Calculated properties

Rb3Ag3Bi2 intermetallic (R-3m) / HSE06 / calculated band gap: 1.55 eV
K2NiAs2 (potassium nickel arsenide) (Cmcm) / r2SCAN / calculated band gap: 0.35 eV
Sr2HgPb (P4/mmm) / r2SCAN / calculated band gap: 0.00 eV
yttrium dititanate (C2/m) / PBEsol / calculated band gap: 3.92 eV
VMn3Al2 intermetallic (P-3m1) / r2SCAN / calculated band gap: 0.00 eV
MgB13H11 (C2/m) / HSE06 / calculated band gap: 5.32 eV
Ga2SiO5 (Cc), spin polarization neglected / r2SCAN / calculated band gap: 3.47 eV
SrCrCoPdP3 (Pnma) / r2SCAN / calculated band gap: 0.00 eV
NaInSnSb (sodium indium tin antimonide) (R-3m) / r2SCAN+rVV10 / calculated band gap: 0.00 eV
CaRuSiSe5 (Pc) / r2SCAN / calculated band gap: 0.75 eV
boron phosphate (C222_1) / r2SCAN0 / calculated band gap: 10.30 eV
Ta2RuAu intermetallic (P4/nmm) / r2SCAN / calculated band gap: 0.00 eV
Co2SiPN4 (I-4) / r2SCAN / calculated band gap: 0.68 eV
Nb5N4 (niobium nitride) (P31m) / r2SCAN / calculated band gap: 0.00 eV; vs experiment: NbN0.8 (alloy, tetragonal, I4/mmm): band gap 0 eV (a metal, no gap)
CdAlSiAs3 (C222_1) / HSE06 / calculated band gap: 1.82 eV
NaMoGeP3 (P3m1) / r2SCAN+rVV10 / calculated band gap: 0.27 eV
Cs2AuBi (Cmcm) / TASK / calculated band gap: 1.84 eV
Ag2TaSbO6 (P23) / r2SCAN+rVV10 / calculated band gap: 1.69 eV
PbTiO4 (Pbca) / r2SCAN+rVV10 / calculated band gap: 1.09 eV
YPtTiTe5 (yttrium platinum titanium telluride) (P-1) / r2SCAN+rVV10 / calculated band gap: 0.00 eV
Mg2Pd3Ti2O12 (magnesium palladium titanium oxide) (C2/m) / r2SCAN+U / calculated band gap: 1.68 eV
RhGa3 intermetallic (Cmcm) / r2SCAN / calculated band gap: 0.00 eV
LiLa3TiO7 (lithium lanthanum titanium oxide) (P2_1) / HSE06 / calculated band gap: 5.00 eV
Nb2VS4 (niobium vanadium sulfide) (P-31m) / r2SCAN+rVV10 / calculated band gap: 0.00 eV
LaCuSiTe4 (P4/nbm) / HSE06+D3 / calculated band gap: 0.82 eV
Fe3ScO6 (iron scandium oxide) (Cm) / r2SCAN+U / calculated band gap: 2.51 eV
Na4CdOF4 (P4/mmm) / HSE06 / calculated band gap: 1.82 eV
PbYF7 (P21) / HSE06 / calculated band gap: 5.16 eV
Ba3Sr6La6Al6Re4O35 (C2/m) / HSE06 / calculated band gap: 2.46 eV
TlLaO3 (thallium lanthanum oxide) (Pnma) / QSGW / calculated band gap: 2.84 eV
Ni2Pd3Cu2Au (P-4m2) / r2SCAN / calculated band gap: 0.00 eV
argentous oxide (Fd-3m) / HSE06 / calculated band gap: 2.15 eV; vs experiment: Ag2O (Pn-3m): optical gap 1.34 eV (roughly, from a Tauc plot that assumes an indirect gap, at an unstated temperature, by diffuse reflectance, on a powder)